Computed values

At the rev-vdW-DF2 level, boron nitride in F-43m shows a modulus of rigidity (Hill average) of 379.6 GPa, a Hill Young's modulus E_H of 849.0 GPa, an elastic stiffness constant C11 of 774.9 GPa, an elastic stiffness constant C12 of 168.4 GPa and an elastic stiffness constant C44 of 441.1 GPa. Experiment gives BN (F-43m) a shear modulus of 410 GPa (zincblende, ceramic, resonance ultrasound spectroscopy with micromechanics correction), a Young's modulus of 850 GPa (cubic, ceramic, 298 K), a C11 of 820 GPa (cubic, 298 K), a C12 of 190 GPa (cubic, 298 K) and a C44 of 480 GPa (cubic).

According to PET-OMat-S (machine-learned potential), Zn2SeTe in P3m1 has a modulus of rigidity (Hill average) of 22.65 GPa, a Hill Young's modulus E_H of 58.51 GPa, an elastic stiffness constant C11 of 79.32 GPa, an elastic stiffness constant C12 of 35.48 GPa, an elastic stiffness constant C13 of 24.18 GPa and an elastic stiffness constant C33 of 94.38 GPa.

At the SevenNet-l3i5 (machine-learned potential) level, 2H-SiC in P63mc shows a modulus of rigidity (Hill average) of 122.8 GPa, a Hill Young's modulus E_H of 309.7 GPa, an energy relative to the R3m phase of 1.34 meV/atom, a ν_H of 0.261, an empirical Vickers hardness estimate of 18.54 GPa and a polycrystalline P-wave velocity of 10.94 km/s. In the lab, SiC (phase not stated) shows a Young's modulus of 400 GPa (fiber), a Poisson's ratio of 0.19 (298 K), a Knoop hardness of 2600 kgf/mm² (500 g load) and a longitudinal speed of sound of 12099 m/s, or 12.099 km/s (ceramic). In the lab, SiC (α, P63mc) shows a shear modulus of 191 GPa (ceramic, extrapolated to zero porosity).

At the DFT (PBE) level, gallium arsenide shows a modulus of rigidity (Hill average) of 39.66 GPa, a Hill Young's modulus E_H of 98.13 GPa, an elastic stiffness constant C11 of 99.56 GPa, an elastic stiffness constant C12 of 43.51 GPa, an elastic stiffness constant C44 of 50.05 GPa and a ν_H of 0.237. Measurements on it find a shear modulus of 47 GPa (polycrystal, 298 K), a Young's modulus of 120.4 GPa (zincblende, isotropic polycrystal average), a C11 of 118.8 GPa (zinc blende), a C12 of 53.2 GPa, a C44 of 59.4 GPa (at room temperature, on a single crystal) and a Poisson's ratio of 0.29 (sphalerite).